{"compound": "KNi₂Se₂", "space_group": "I4/mmm", "system": "pressurized to 12 GPa", "method": "LDA", "V/N [Å³/atom]": 15.8, "measured": "KNi2Se2 (I4/mmm) at ambient pressure: volume 20.49 Å³/atom (diffraction)"}
{"compound": "Mg₂Rh", "space_group": "I4/mcm", "method": "PBEsol", "V/N [Å³/atom]": 18.3}
{"compound": "TeO₂ (tellurium dioxide)", "space_group": "Ima2", "method": "r2SCAN", "V/N [Å³/atom]": 16.8, "measured": "TeO2 (P41212): volume 14.70 Å³/atom (diffraction)"}
{"compound": "AuB", "space_group": "P4/nmm", "method": "TM", "V/N [Å³/atom]": 12.0}
{"compound": "SbSI (antimony sulfoiodide)", "space_group": "C2/m", "method": "MACE-MPA-0+D3(BJ) (machine-learned potential)", "V/N [Å³/atom]": 29.6, "measured": "SbSI (Pnma): volume 29.73 Å³/atom (diffraction)"}
{"compound": "CdSb₂", "space_group": "I4₁22", "method": "PBEsol", "V/N [Å³/atom]": 30.6}
{"compound": "Au₂K", "space_group": "Imma", "method": "HSE06", "V/N [Å³/atom]": 26.1, "measured": "Au2K (P63/mmc): volume 22.34 Å³/atom (diffraction)"}
{"compound": "AlHfIrMg", "space_group": "F4̄3m", "method": "TM", "V/N [Å³/atom]": 16.1}